Computed values

electron-attachment-induced CO loss from gas-phase PtCl2(CO)2 giving PtCl2(CO)⁻ | r²SCAN-D4//ωB97X-D3(BJ) (remark: not checked against measurements) | thermodynamic threshold energy at 0 K: -1.19 eV
aqueous conversion of [Ce(H3SiO4)(H2O)7]³⁺ (square antiprismatic, singlet, ligand bound by 1 O, protonated at O ×3) to [Ce(H3SiO4)(H2O)8]³⁺ (tricapped trigonal prismatic, singlet, ligand bound by 1 O, protonated at O ×3), balanced by liquid water; ligand, in any protonation state: silicate | LC-ωPBE-D3(BJ)/SMD//B3LYP-D4 with no outer waters (remark: not checked against measurements) | Gibbs energy change under standard-state conditions at 25 °C: 14.2 kJ/mol
gaseous RhCl(NH2)⁻, triplet, anion of: amidochlororhodium | ωB97M-V//ωB97X-D3(BJ) (remark: the singlet is spin-contaminated, so the true gap is probably about twice this) | E(singlet) − E(triplet): 0.25 eV
reaction Mo((CH3)3CN)* → Mo* + (CH3)3CN* on Si-terminated hexagonal MoSi2(10-11) | rev-vdW-DF2 (remark: this method puts whole depositions too far uphill) | energy of reaction with all species adsorbed separately: 0.50 eV
amorphous SiO2 with 4.1 OH per nm², MoCl5 adsorbed on a full inhibitor layer of pivalic acid (bound by tBuCOOH + OH* → C5H9O2* + H2O; 2.8 per nm²), 1.45 nm² cell, gas at 10 Pa | transition-state theory on HSE06-D3(BJ)//r²SCAN+rVV10 (remark: not checked against measurements; one patch of a glass that a learned potential made; the slab has a lower form; with estimated vibrations) | log10 of the equilibrium fractional coverage by the intact molecule at 400 °C, ignoring reactions: -6.7
zinc-blende AlAs (F-43m), interstitial Mg, charge +2, no free-carrier scattering, 1e20 defects/cm³ | HSE06 (partly with r²SCAN force constants) + T-matrix and Boltzmann transport (remark: the same calculation in r2SCAN missed its lab check on dopants that give free carriers; the defect's scattering is probably a little low) | mean phonon relaxation rate due to defect scattering at 0.5 THz: 0.0064 ns⁻¹ | mean phonon relaxation rate due to defect scattering at 1 THz: 0.14 ns⁻¹ | mean phonon relaxation rate due to defect scattering at 1.5 THz: 0.96 ns⁻¹ | mean phonon relaxation rate due to defect scattering at 2 THz: 4.8 ns⁻¹ | mean phonon relaxation rate due to defect scattering at 3 THz: 55 ns⁻¹ | mean phonon relaxation rate due to defect scattering at 4 THz: 94 ns⁻¹
gaseous SnBr3⁻, singlet, anion of: tin tribromide | ωB97X-D3(BJ) | center-to-ligand Sn-Br separation: 2.599 Å | minimum bond angle θ(Br–Sn–Br): 96 deg | widest Br–Sn–Br angle: 97 deg
gaseous Hf(OEt)4, name: tetraethoxohafnium | ωB97X-D3(BJ) | distance from the Hf centre to the nearest ligand O atom: 1.929 Å | maximum Hf–O distance (central atom to ligand): 1.940 Å | minimum bond angle θ(O–Hf–O): 108 deg | widest O–Hf–O angle: 110 deg
Zn(Me-amd)(C2H5) adsorbed on Ir(111), Me-amd: N,N'-dimethylacetamidinate | RPBE//rev-vdW-DF2 (remark: the same calculation in rev-vdW-DF2 missed its lab check) | binding energy to the surface (negative if bound): -0.57 eV | ΔE_form (ref. Zn(s), CH4(g), NH3(g), H2(g)): 6.87 eV
clean (110)-oriented RuO2 surface, reaction H2 → H* + H*, at a gas pressure of 10 Pa, in a 1.18 nm² simulation cell | transition-state theory on optB88-vdW//r²SCAN+rVV10 (remark: r2SCAN+rVV10 missed its lab check on barriers; its electronic state is in doubt; r2SCAN+rVV10's magnetism here may be an artefact) | Arrhenius activation energy referenced to the adsorbed state at 250 °C: 0.32 eV | common logarithm of the forward reaction rate coefficient (per second, from the adsorbed state) at 250 °C: 9.4 | log10 of the rate constant of the reverse reaction in s⁻¹ at 250 °C: 6.0 | base-10 logarithm of the per-site forward rate in s⁻¹ at 250 °C, assuming no reverse reaction: 3.1
beta-Si3N4, Al_Si-V_N, charge +1, spin 1/2, on the N site with 3 Si at a mean 1.73 Å, about Cs symmetry, nucleus: Si with 3 N at 1.69 Å, with the most spin, mean of 2 alike | HSE (remark: this charge is never the stable one; the isotropic part lacks core polarization) | isotropic ²⁹Si hyperfine parameter A_iso: -145 MHz | A_dip(²⁹Si) (A∥ = A_iso + 2A_dip): -19.5 MHz
HfO2 (P21/c), (010) cleavage, baddeleyite polymorph, lattice parameters a < b < c, monoclinic angle 100°, split between atomic planes spaced by 0.08 Å to give two oxygen-terminated surfaces | r²SCAN+rVV10 on r²SCAN geometries (remark: not checked against measurements) | ideal work of separation W_sep to create two unrelaxed surfaces: 6.85 J/m² | maximum traction under rigid separation (estimated at the r2SCAN peak-traction opening): 48.5 GPa
ruthenium atom in place of aluminum at the Σ5 [001](210) symmetric tilt grain boundary in L12 Al3Sc, replacing aluminum 1.3 Å from the grain-boundary plane, one solute atom for every 1.12 nm² | r²SCAN (remark: not checked against measurements) | energy of the segregated solute minus that of the solute on a substitutional site in bulk Al3Sc: -0.21 eV
adsorbed PH on the Ni-terminated (100) surface of δ-Ni2Si (axis convention b < a < c) | rev-vdW-DF2 (remark: this method missed its lab check) | reaction energy of formation from gaseous PH3 and gaseous H2: -1.26 eV
(2×1)-reconstructed Si0.5Ge0.5(100) surface with each dimer atom terminated by one hydrogen atom, etch step (*GeH)(*Si)2SiF + HF(g) → (*Si)2SiF2 + *GeH2 (HF breaking the Si-Ge dimer bond), scission of the 2.46 Å bond at the Si center initially coordinated by one F (1.62 Å), two Si (2.35, 2.36 Å) and one Ge (2.46 Å), 1.22 nm² cell | transition-state theory on HSE06-D3(BJ)//r²SCAN+rVV10 with a ωB97M-V cluster correction (remark: r2SCAN+rVV10 missed its lab check on barriers; one random arrangement of the alloy) | log₁₀[r(1 Torr, 25 °C)/s⁻¹] for reaction from the gas phase (r per free site): -15.5 | log₁₀[r(1 Torr, 250 °C)/s⁻¹] for reaction from the gas phase (r per free site): -7.4 | log₁₀[r(1 Torr, 600 °C)/s⁻¹] for reaction from the gas phase (r per free site): -3.0 | log10 of the rate constant in s⁻¹ for passage from the adsorbed state through the TS at 25 °C: -11.0 | log10 of the rate constant in s⁻¹ for passage from the adsorbed state through the TS at 250 °C: -0.8 | log10 of the rate constant in s⁻¹ for passage from the adsorbed state through the TS at 600 °C: 4.6
C54 TiSi2 (Fddd) | rev-vdW-DF2 | mean atomic volume: 14.1 Å3/atom [observed: volume = 14.14 Å³/atom (diffraction)]